ordered InGa₀.₅Al₀.₅O₃ [Cm, no. 8], (001) biaxial strain, ε = -1% / GGA-PBEsol / calculated minimum direct energy gap: 1.922 eV
ScGe2GaS5 [P3m1] / HSE / calculated minimum direct energy gap: 1.275 eV
PbCoNb [F4̄3m, no. 216], (110) biaxial strain, ε = +1.5% / WC / calculated minimum direct energy gap: 1.053 eV
SnTiHf₂O₈ [P4̄2m, no. 111] / HSE03 / calculated minimum direct energy gap: 4.571 eV
Cd₂SrAs₂ [P3̄m1, no. 164] / HSE06@PBE / calculated minimum direct energy gap: 0.879 eV
Na2Ba2H3F3 [P-4m2] / GW (G₀W₀@PBE) / calculated minimum direct energy gap: 5.743 eV
monoclinic GaAlO3 [C2/m] / GLLB-SC / calculated minimum direct energy gap: 6.263 eV; vs observed: GaAlO3 (alloy, R-3c): band gap 6.45 eV (film, XPS energy-loss onset)
HfPtSe4 [C2/m], +1% biaxial strain in the (100) plane / r²SCAN / calculated minimum direct energy gap: 0.704 eV
Li₂HOCl [Pnma, no. 62], (001) biaxial strain, ε∥ = +2.4%, ε⊥ = 0 / GGA-PBE / calculated minimum direct energy gap: 5.435 eV
AgF [I4/mmm, no. 139], in the HgF lattice / vdW-DF (remark: doubtful: the gap is so narrow that the bands may be crossed or inverted) / calculated minimum direct energy gap: 1.057 eV; vs observed: unstrained AgF (Fm-3m): smallest direct gap 4.63 eV (single crystal, direct transition at zone centre)
Zn₅MgO₆ [Cm, no. 8], [100] axis strained uniaxially by -2.4% / PBE+D3 / calculated minimum direct energy gap: 1.234 eV
zinc-blende CuBr / DFT-LDA / calculated minimum direct energy gap: 0.439 eV; vs observed: band gap 2.94 eV (cubic, 293 K)